Li5Au5Sb [P3m1] was studied in r2SCAN+rVV10, where its volume equals 16.4 Å³ per atom.
monoclinic Ru₂BaO₈ [No. 12] was studied in r2SCAN, where its volume equals 16.4 Å³ per atom.
hexagonal Au₅V₄N₃ [No. 187] was studied in r2SCAN, where its volume equals 12.8 Å³ per atom.
Within SCAN, orthorhombic Ru₂O₃F [No. 38] is found to have a volume of 10.9 Å³ per atom.
Within r2SCAN, rhombohedral InBiP₂S₆ [No. 146] is found to have a volume of 26.7 Å³ per atom.
Within r2SCAN+rVV10, monoclinic ordered FeSe₁.₅S₀.₅ [No. 4] is found to have a volume of 15.5 Å³ per atom.
orthorhombic GaInCaO₄ [No. 62] was studied in HSE06, where its volume equals 11.4 Å³ per atom.
Within r2SCAN, tetragonal NbBO₄ [No. 88] is found to have a volume of 8.2 Å³ per atom. As measured, NbBO4 (I41/amd) has a volume of 8.81 Å³/atom (diffraction).
Within HSE06, orthorhombic K₂Hf₃O₈ [No. 63] is found to have a volume of 17.0 Å³ per atom.
HfSnS3 [Pnma] was studied in HSE06+D3, where its volume equals 22.4 Å³ per atom. Experimentally, HfSnS3 (Pnma) has a volume of 23.42 Å³/atom (diffraction).
Within r2SCAN, cubic Dy₈CP₆ [No. 225] is found to have a volume of 23.4 Å³ per atom.
tetragonal Rb₂Si₂O₅ [No. 137] was studied in r2SCAN, where its volume equals 18.1 Å³ per atom.